Crystal  Symmetry  System  Functional  Remark  Result  lab value
orthorhombic ScZrIn intermetallic  Cmcm, No. 63  -  r2SCAN  doubtful: a missing or small moment may come from starting with too little spin, or none  volume 22.5 Å³ per atom  -
Li4SrP2  R-3m  -  LDA  -  volume 16.8 Å³ per atom  -
Ti2Zn5Ir  I4/mmm  -  PBEsol  -  volume 14.2 Å³ per atom  -
BaCa2I2Br4  C2  -  PBEsol  -  m_e* 0.79 m_0  -
monoclinic niobium molybdenum silicide (NbMoSi4)  C2/m, No. 12  under 6 GPa  r²SCAN+D3(BJ)  -  DOS within ~0.2 eV of E_F 0.255 states/eV per atom  -
AgGaTe2  R3m  -  MS0  -  volume 30.5 Å³ per atom  AgGaTe2 (I-42d): volume = 29.51 Å³/atom (diffraction)
orthorhombic ScNi4Ga intermetallic  Cmmm, No. 65  -  optB86b-vdW  -  DOS within ~0.2 eV of E_F 0.611 states/eV per atom  -
Ag8Ge  I4/mmm  -  PBEsol  -  DOS within ~0.4 eV of E_F 0.274 states/eV per atom; modulus of rigidity (Hill average) 29.92 GPa; Young's modulus (Voigt–Reuss–Hill average) 82.59 GPa; elastic tensor component C11 164.5 GPa; elastic tensor component C12 74.87 GPa; elastic tensor component C13 104.1 GPa  -
monoclinic Tl3Sr2BaS3Cl3  Cm, No. 8  +2% (001) biaxial strain  r2SCAN  -  cell parameter a 7.697 Å; b lattice parameter 13.33 Å; lattice constant c 8.133 Å; ρ_calc 4.732 g/cm3; mean nearest-neighbour distance 3.008 Å; minimum distance from Sr to its nearest neighbors 2.962 Å  -
monoclinic cadmium bromide (CdBr3)  C2, No. 5  -  HSE12  -  theoretical bandgap 3.97 eV  -
tetragonal Ac2SeSBr2  P-4m2, No. 115  +1% (001) biaxial strain  HLE17  -  theoretical bandgap 3.84 eV  -
rhombohedral Sn4SiGe5  R3m, No. 160  under 0.5 GPa  r2SCAN  -  cell parameter a 4.236 Å; lattice constant c 52.24 Å; ρ_calc 5.314 g/cm3; mean nearest-neighbour distance 2.532 Å; minimum distance from Ge to its nearest neighbors 2.396 Å; maximum first-shell Ge–neighbour separation r_max 2.614 Å  -